Computed values

NaCaP (F-43m); r2SCAN+rVV10; Fröhlich electron–LO-phonon coupling constant α for the conduction band: 1.17; Fröhlich polaron binding energy for electrons: 46.5 meV; hole Fröhlich coupling constant α: 3.03; Eb of the large hole polaron: 123.7 meV; average LO phonon energy: 39 meV; static dielectric constant ε0 in the Fröhlich polaron model: 9.2
A15 Zr3Pb; r2SCAN meta-GGA; mass per unit volume: 8.70 g/cm^3; decomposition energy ΔEd (compound minus competing phases): 10 meV per atom; cohesive energy of the solid: 5.21 eV/atom; total DOS at the Fermi energy: 0.96 per eV per atom
triclinic La3AsO4(AsO4)(N3) (P1); r2SCAN+rVV10; min. optical phonon freq.: 47 cm^-1; highest phonon frequency at Γ with the non-analytical term correction: 2186 cm^-1; combined spectral width of the hyperbolic regions: 586 cm^-1; frequency of the softest polar mode: 47 cm^-1
hexagonal GaSe (P-6m2); r2SCAN+rVV10, averaged at 300 K; ⟨mh*⟩: 0.37 m0; vs experiment: hole mass = 1.1 m_e (epsilon (AB stacking), in the basal plane, 85 K, ARPES)
UTc3C (Pm-3m); r2SCAN meta-GGA (remark: the magnetic order is undecided); total magnetic moment per atom: 0.02 μB per atom
Sc2MgRu (P4/mmm); r2SCAN meta-GGA; total magnetic moment per atom: 0.00 μB per atom
Mg3Co2O6 (C2/m); r2SCAN meta-GGA; E_form: -2.19 eV/atom
cubic YIrC (P213); DFT (PBEsol); logarithmically averaged phonon energy ħω_log: 22.7 meV; London penetration depth λL in the clean limit: 94 nm; clean-limit coherence length: 211 nm; superconducting gap variation over the Fermi surface: 22 %; λ⟨ω²⟩: 648 meV²
trigonal Ge2Te3I4 (P-3m1); r2SCAN+D4 (remark: or more); electron effective mass in the heaviest direction: 50 m0; mh* along the heaviest direction: 50 m0
orthorhombic BiCuSCl2 (Cmc21); HSE06 hybrid DFT; calculated energy gap: 1.67 eV; vs experiment: BiCuSCl2 (Cmcm): band gap = 1.44 eV (polycrystal, optical transmission)
rhombohedral Cs2CaTa2O7 (R-3m); HSE06 hybrid DFT; total magnetic moment per atom: 0.00 μB per atom
B2 YMg (Pm-3m); r2SCAN meta-GGA; E_form: -0.11 eV/atom; vs experiment: formation enthalpy = -25.3 kJ/mol (by calorimetry)
cubic LiPd2Te (Fm-3m); r2SCAN meta-GGA; mass per unit volume: 8.78 g/cm^3; decomposition energy ΔEd (compound minus competing phases): 88 meV per atom; cohesive energy of the solid: 3.52 eV/atom; total DOS at the Fermi energy: 0.37 per eV per atom
trigonal Li2SiF6 (P-31m); HSE06 hybrid DFT; calculated energy gap: 11.21 eV
cubic PtCuBi (F-43m); r2SCAN+rVV10; volume: 20.3 Å³/atom
As2Te3O11 (P-1); r2SCAN+D4; volume: 14.7 Å³/atom